HfFeGa2 (Cmcm) by r2SCAN meta-GGA => density 10.02 g/cc, average nearest-neighbor distance 2.497 Å, lattice constant a 4.214 Å, b-axis length 9.655 Å, length of lattice vector c 6.089 Å, average nearest-neighbor distance at the 9-coordinate Fe site 2.636 Å
face-centered cubic platinum, -3.6% uniaxial deformation along [001] by DFT-LDA => calculated VBM–CBM gap 0.0 eV; vs lab value: unstrained Pt (Fm-3m): band gap = 0 eV (a metal, no gap)
AgIn2AsSe2 (I-4m2) by PET-OMat-S (machine-learned potential) (remark: without LO-TO splitting) => highest optical phonon frequency at Γ 207 1/cm
Pt3Au (Pm-3m) by EAM (force field) => lowest Γ-point phonon frequency excluding acoustic modes (imaginary reported as negative) 85.78 1/cm
Ba2ScBiN6 (P4/mmm) by HISS => mean atomic volume 16 A^3/atom
Li2Al2SeS3 (Amm2), ordering with P1 symmetry, 50% of pairs unlike by SCAN (remark: doubtful: it includes the strain energy of another functional's geometry) => energy relative to the ordered C2 structure 133.2 meV per atom
TiS2 (titanium disulphide) (C2/m) by DFT-LDA => mean atomic volume 21 A^3/atom; vs lab value: TiS2 (P-3m1): volume = 18.96 Å³/atom (diffraction)
InAl3BAs5 (R3m), applied [11-20]–[1-100] shear of +1.5% by SCAN => calculated VBM–CBM gap 0.0 eV
TiSe3 (titanium triselenide) (Cmcm), at p = 1 GPa by DFT-LDA => mean atomic volume 20 A^3/atom
AgCuHgSnTe4 (I-4), +3% uniaxial strain along [100], other dimensions held by r2SCAN meta-GGA => average nearest-neighbor distance 2.689 Å, d_min(Hg–first shell) 2.900 Å, largest Hg–ligand distance in the first coordination shell 2.901 Å
YRu2Zn3 (P6/mmm) by DFT (PBEsol) => density of states within about 0.2 eV of the Fermi energy 0.709 states/eV per atom, Hill shear modulus 50.03 GPa, VRH Young's modulus 134.2 GPa, c11 183.3 GPa, c12 116.7 GPa, c13 100.3 GPa
LiSc4Ir2 (R-3m) by PET-OMat-S (machine-learned potential) => Hill shear modulus 23.47 GPa, VRH Young's modulus 65.04 GPa, c11 123.5 GPa, c12 75.85 GPa, c13 84.12 GPa, c33 118.4 GPa
Ca2LuAu7P3 (I-4m2) by DFT (PBEsol) => mean atomic volume 19 A^3/atom
Fe2AsTe (P63/mmc) by r2SCAN meta-GGA (remark: doubtful: it relaxed to a cell whose proportions differ from the given one's by over 8%) => mean atomic volume 18 A^3/atom
Na2Al2As3 (P21/c), +1.2% isotropic strain within the (010) plane by DFT (PBEsol) => strain-induced change in total energy 1.474 meV per atom, average in-plane normal stress (+ tensile, − compressive) 0.869 GPa
Au3AgBi2In2 (Pmm2) by r2SCAN meta-GGA => density of states within about 0.4 eV of the Fermi energy 0.364 states/eV per atom